DFT results

Formula, Space group, Case, Method, Remark, Result, lab value
C12H8N2O4, "P-1, #2", at p = 2 GPa, HSE06+D3, -, calculated direct band gap 3.494 eV; reciprocal of the direction-averaged inverse hole effective mass 4.389 m0, -
plumbic oxide, "Fm-3m, #225", -, r2SCAN+D3(BJ), -, lattice constant a 5.314 Å; density 10.59 g/cc; average nearest-neighbour interatomic distance 2.301 Å, a = 5.349 Å (fluorite); PbO2 (phase not stated): density = 9375 kg/m³ (tetragonal)
strontium pyrotantalate, "Cmc2_1, #36", [010] axis strained uniaxially by -1.5%, PBEsol, -, average volume per atom 14 A^3/atom, unstrained Sr2Ta2O7 (Cmc21): volume = 13.84 Å³/atom (diffraction)
YNbGe, I4/mmm, -, BEEF-vdW, -, enthalpy of formation -0.6 eV per atom, -
ScRu2, "Fd-3m, #227", -, PBEsol, -, density 8.626 g/cc; average nearest-neighbour interatomic distance 2.709 Å; lattice constant a 7.246 Å; mean Ru-site bond distance (CN = 6) 2.562 Å, -
TiNi2Zn, "P4/mmm, #123", -, PBEsol, -, enthalpy of formation -0.4 eV per atom, -
Ca4MgCdP2As2, "Cm, #8", -, r2SCAN, -, CBM effective mass 0.39 m0, -
V3Te4, C2/m, -, r2SCAN, -, density of states within about 0.2 eV of the Fermi energy 0.546 states/eV per atom; near-E_F spin polarization 16.92 %; highest spin magnetic moment among all atomic sites 2.228 μ_B, -
TaMo15, "Pm-3m, #221", -, EAM (force field), -, isotropic shear modulus μ (Hill approximation) 120.0 GPa; E_VRH 311.7 GPa; elastic tensor component C11 436.7 GPa; elastic tensor component C12 170.2 GPa; elastic tensor component C44 111.8 GPa; Poisson's ratio (Voigt–Reuss–Hill average) 0.299, -
Mn2HgC, "R-3m, #166", -, optB86b-vdW, doubtful: it includes the strain energy of another functional's geometry, enthalpy of formation 0.0 eV per atom, -
ZnGeSb2, "R3m, #160", -, PBEsol, -, calculated VBM–CBM gap 0.0 eV, -
RuCo2NiAl4, "P4/mmm, #123", -, HSE03, -, calculated VBM–CBM gap 0.0 eV, -
Ag2ZnSiSe2Te2, "C2, #5", -, PBEsol, -, incompressibility 54 GPa, -
HfRe2S3Se2Te, "Cm, #8", -, rev-vdW-DF2, -, average volume per atom 20 A^3/atom, -
In5GaAs2Sb4, "Cm, #8", (010) plane strained biaxially by +1%, PET-OMat-S (machine-learned potential), -, average volume per atom 33 A^3/atom, -
KScRu2O6, "P4/mmm, #123", at p = 6 GPa, MACE-MPA-0 (machine-learned potential), -, average volume per atom 12 A^3/atom, -